Crystal & Symmetry & System & Theory & Remark & Result & lab value \\
\hline
B11 TiAu & - & -1.6% uniaxial strain along [001] & vdW-DF & - & V/N 18 A^3/atom & unstrained TiAu (Pm-3m): volume 17.23 Å³/atom (diffraction) \\
TlKIn2O2 & Cm & - & optB88-vdW & - & V/N 23 A^3/atom & - \\
W4SO7 & R3 & - & SG4 & - & V/N 11 A^3/atom & - \\
Ti$_2$VSSe$_5$ & P3m1 & +4.5% shear strain between [11-20] and [1-100] & PBEsol+DMFT & - & largest persistent d-electron local moment in the paramagnet 0.942 μ_B; largest instantaneous d-shell moment m$_{inst}$ 2.001 μ_B; quasiparticle mass enhancement 1.788 & - \\
SnSi$_4$C & P3m1 & -2% biaxial strain in the (0001) plane & HSE06 & - & density of electronic states g(E) within roughly 0.4 eV on either side of the Fermi level 0.184 states/eV per atom & - \\
Y$_2$NiZn & P2$_1$/m & - & PBEsol & - & density of electronic states g(E) within roughly 0.2 eV on either side of the Fermi level 0.841 states/eV per atom & - \\
BaCuSO$_6$ & P312 & - & r2SCAN & - & mass per unit volume 4.722 g/cm^3; nearest-neighbor distance averaged over all atoms 1.796 Å; lattice parameter a 4.849 Å; c-axis lattice parameter 5.680 Å; average distance from the S site to its 6 nearest neighbors 1.655 Å & - \\
ordered Sn$_{0.125}$Si$_{0.875}$ & I$\bar{4}$2m & - & r2SCAN & - & calculated smallest valence-to-conduction band gap at the same k-point 0.824 eV & - \\
AgBaCoH6 & F-43m & - & MACE-MPA-0 (machine-learned potential) & - & V/N 11 A^3/atom & - \\
MgIn2O4 & Cmce & - & AM05 & - & calculated smallest valence-to-conduction band gap at the same k-point 0.723 eV & - \\
BiInF$_6$ & P3 & - & PBEsol & doubtful: it relaxed to a cell whose proportions differ from the given one's by over 8% & effective mass of electrons 0.80 m_0 & - \\
BaAsF & Cmcm & - & SevenNet-l3i5 (machine-learned potential) & doubtful: it relaxed to a cell whose proportions differ from the given one's by over 8% & ΔH$_f$ -2.3 eV per atom & - \\
La$_2$Co$_4$InGa$_3$ & P$\bar{4}$m2 & -0.5% uniaxial strain along [001] & MACE-MPA-0 (machine-learned potential) & - & strain energy 0.087 meV per atom; tension-positive uniaxial stress -0.326 GPa & - \\
Cd$_3$BeS$_2$Te$_2$ & Pm & +1.5% biaxial strain in the (001) plane, other dimensions held & HSE06 & - & effective mass of electrons 0.17 m_0 & - \\
Sr$_3$N$_2$ & C2/m & -1.5% uniaxial strain along [100] & r2SCAN & - & effective mass of electrons 0.26 m_0 & - \\
ScInSe$_3$ & P2$_1$/m & - & PBEsol & - & calculated smallest valence-to-conduction band gap at the same k-point 1.011 eV & - \\
V5Pd & P4/mmm & - & WC & - & density of electronic states g(E) within roughly 0.2 eV on either side of the Fermi level 1.122 states/eV per atom & - \\
Pb$_4$Nb$_2$O$_9$ & P6$_3$/m & - & vdW-DF-C09 & doubtful: it includes the strain energy of another functional's geometry & ΔH$_f$ -2.0 eV per atom & - \\
orthorhombic CaVO$_3$ & Pnma & at 8 GPa & PBEsol & - & magnetic moment per atom 0.0 μB/atom & - \\
Mn$_2$SnSe$_4$ & I$\bar{4}$2m & - & LDA & - & V/N 24 A^3/atom & - \\
Ti2WRu3Si3 & Amm2 & - & PBEsol & - & density of electronic states g(E) within roughly 0.2 eV on either side of the Fermi level 0.700 states/eV per atom & - \\
Ca$_3$CdNb$_2$O$_9$ & P$\bar{3}$m1 & - & r2SCAN & - & mass per unit volume 4.504 g/cm^3; nearest-neighbor distance averaged over all atoms 2.074 Å; lattice parameter a 5.634 Å; c-axis lattice parameter 7.544 Å; average distance from the Cd site to its 6 nearest neighbors 2.225 Å & - \\
Ba$_2$CdO$_3$ & I4/mmm & - & HSE06 & - & calculated bandgap 2.9 eV & - \\
NiCo$_6$Pt & P$\bar{6}$m2 & - & LDA & - & magnetic moment per atom 1.3 μB/atom & - \\
Cs$_2$Cu$_2$ZrTe$_4$ & C222 & -2.25% biaxial strain in the (001) plane, other dimensions held & r2SCAN & - & strain energy 7.015 meV per atom; mean in-plane stress σ$_∥$ (positive = tensile) -1.470 GPa & - \\
CO$_2$ & Pa$\bar{3}$ & - & HSE06+D3 & - & V/N 15 A^3/atom & volume 14.82 Å³/atom (150 K, diffraction) \\
BaSrNH & P6$_3$mc & - & r2SCAN & - & V/N 22 A^3/atom & - \\
Y4IrTe3 & I4/mmm & - & optB88-vdW & - & calculated bandgap 0.0 eV & - \\
Ta$_5$WCo$_4$ & P4/mmm & at 3 GPa & r2SCAN & - & calculated bandgap 0.0 eV & - \\
Ne & Im$\bar{3}$m & at 1.5 GPa & rVV10 & - & calculated smallest valence-to-conduction band gap at the same k-point 11.94 eV & Ne (solid, Fm-3m) at ambient pressure: band gap 21.6 eV \\
AgIn$_2$AsS$_2$ & I$\bar{4}$m2 & - & HSE06 & - & calculated bandgap 0.8 eV & - \\
Ba2HFBr2 & P-4m2 & - & HSE06 & - & ΔH$_f$ -2.5 eV per atom & - \\